First-principles data

When the ordered Cd$_{0.2}$Hg$_{0.6}$Zn$_{0.2}$Te(11$\bar{2}$0) surface [R3m, #160] (9.1 Å slab) is calculated with r2SCAN meta-GGA, the electron affinity is 4.01 eV.
When the TaNb$_2$(0 1 0) surface [Cmmm, #65] (20.8 Å slab) is calculated with r2SCAN meta-GGA, the mean nearest-neighbour distance is 2.815 Å, the separation of the film's two opposite outermost atomic planes is 18.49 Å and the shortest interatomic distance is 2.769 Å.
When a tungsten atom occupying a palladium lattice site (WPd) (site 2 of 2) in TiAl3-type Pd$_3$In (sublattice concentration 1/24) is calculated with r2SCAN meta-GGA, the ΔE$_{sub}$ is 2.30 eV.
We ran DFT (PBEsol) on AgTlI2 [I4/mcm] and found that its theoretical VBM–CBM gap is 1.22 eV.
We ran HSE06 hybrid DFT on the titanium(II) sulfide(1 1 0) surface [I4$_1$md, #109] (11.3 Å slab) (remark: doubtful: it includes the strain energy of another functional's geometry) and found that its specific surface energy is 1.55 J/m².
In the lab, undoped MgMoO4 (C2/m) shows a band gap of 4.97 eV (single crystal, optical absorption edge). We ran rev-vdW-DF2 on Pt substituting for Mg (site 1 of 2) in beta-MgMoO4 [C2/m] (1 in 8) (remark: doubtful) and found that its theoretical width of the largest electronic gap close to E$_F$ is 1.037 eV.
We ran EAM (force field) on the Au$_7$Ag$_5$(0 1 0) surface [C2/m, #12] (13.0 Å slab) and found that its specific surface energy is 1.23 J/m².
When a neutral Sn-on-In antisite (next to 1 In, 6 Ni and 2 Sn) in Ni2InSn [Pmm2] (24-atom cell) is calculated with DFT (PBEsol), the mean density of states in a window of roughly ±0.4 eV centred on E$_F$ is 0.527 states/eV per atom.
We ran SOGGA on Sc3Pd2Zn7 [C2/m] and found that its mean density of states in a window of roughly ±0.4 eV centred on E$_F$ is 0.761 states/eV per atom.
We ran BEEF-vdW on a silver atom occupying a palladium lattice site (AgPd) in ZrPdAs [P6$_3$/mmc, #194] (sublattice concentration 1/12) and found that its ΔE$_{sub}$ is 1.58 eV.
We ran SCAN on neutral aluminum on the tantalum site (AlTa) (site 3 of 3) in Ta$_3$CrAl$_2$C$_2$ [P3m1, #156] (32-atom supercell) and found that its mean density of states in a window of roughly ±0.4 eV centred on E$_F$ is 0.405 states/eV per atom.
When neutral copper on the platinum site (CuPt) in Pt$_2$NiCu$_5$ [Pbam, #55] (32-atom supercell) is calculated with SOGGA, the mean density of states in a window of roughly ±0.4 eV centred on E$_F$ is 0.769 states/eV per atom.